DFT results

## NaY$_{2}$S$_{3}$ (Immm)
DFT (r2SCAN) results
shear modulus: 47 GPa
Young's modulus: 117 GPa

## KLa$_{3}$Te$_{4}$ (P6$_{3}$/mmc)
r²SCAN+rVV10 results
bulk modulus: 39 GPa

## Fe$_{3}$CoAl$_{4}$ (P4/mmm)
DFT (r2SCAN) results
volume: 12.2 Å³/atom

## SrAcAlTiO$_{6}$(100) surface (F$\bar{4}$3m)
DFT (r2SCAN) results
remark: may be polar
surface energy: 1.62 J/m2

## ordered Ta$_{0.5}$Nb$_{1.5}$O$_{3}$ (R$\bar{3}$)
DFT (r2SCAN) results
bulk modulus: 157 GPa

## Sc$_{2}$O$_{3}$ (R$\bar{3}$c)
DFT (r2SCAN) results
volume: 11.7 Å³/atom
lab value: Sc2O3 (Ia-3): volume = 11.96 Å³/atom (diffraction)

## MnFe$_{2}$Co$_{3}$ (P$\bar{3}$m1)
DFT (r2SCAN) results
bulk modulus: 206 GPa

## Na2ZnNiO4 (C2/c)
DFT (r2SCAN) results
energy of a vacancy of O in a face: 1.08 eV

## rutile SnO$_{2}$(100) surface (P4$_{2}$/mnm)
DFT (r2SCAN) results
surface energy: 1.46 J/m2

## Li2Zr3Sn3N (P63/mcm)
DFT (PBEsol) results
bulk modulus: 97 GPa

## ScTi3Pt3AuGe4 (Pmm2)
DFT (r2SCAN) results
volume: 18.2 Å³/atom

## Sr$_{2}$ThGe$_{4}$O$_{12}$ (P4/nbm)
DFT (r2SCAN) results
volume: 14.9 Å³/atom